DFT results

Ni₂BiTe(0001) slab (space group P-6m2), NSP calculation; r²SCAN+rVV10; surface energy σ 0.6 J/m²
Re2N (space group P63/mmc), compare: mixture; BEEF-vdW; BEEF-vdW formation energy 0.088 eV/atom; BEEF-vdW ensemble spread in E_form 0.114 eV/atom; uncertainty in the energy above the competing-phase mixture 44 meV/atom; ensemble probability of stability against decomposition into its competing phases 2 % [observed: Re2N (phase not stated): formation enthalpy 1 kcal/mol, or 0.0145 eV/atom (298 K)]
Ca₃AlN₃ (space group P2₁/c); DFT-r2SCAN; r2SCAN-BTE phonon thermal conductivity at 300 K, maximised over all directions 3.59 W/(m·K)
BaCdO₂ (space group Pnma); r²SCANh; clamped-ion dielectric permittivity ε(∞) 4.36; lowest optical phonon frequency at Γ 51 cm^-1; max. Gamma-point phonon frequency (incl. LO/TO splitting) 497 cm^-1
Na₂TeO₃(100) slab (space group P2₁/c); DFT-r2SCAN; surface energy σ 0.2 J/m²
KCr(SO4)2 (space group C2/m); r²SCAN+U; highest magnetic moment on any atom 2.42 μB; magnetic polarization J 0.00 T; lowest energy among non-FM spin configurations, referenced to FM -3 meV per magnetic atom [observed: KCr(SO4)2 (P-3): saturation moment per atom 0.25 μB (powder, 1.8 K, magnetisation against field)]
Co₂₁B₆Sb₂ (space group Fm-3m); DFT-r2SCAN; mean atomic volume 10 Å3/atom [observed: volume 10.25 Å³/atom (diffraction)]
Ge₃TeSe₂ (space group P3m1); r²SCAN with independent particles and HSE06's gap, where absorption reaches 1 per μm (remark: by direct transitions alone, 0.15 eV above the indirect gap); E(α = 1 μm⁻¹) 0.86 eV